How well do first-principles methods describe U3Ni3Bi4 (I-43d)?

### Band gap
| source | value | notes |
|---|---|---|
| r²SCAN | 0.18 eV | calculated |
| PBEsol | 0.00 eV | calculated |
| measured | 0.1 eV | Arrhenius fit of resistivity |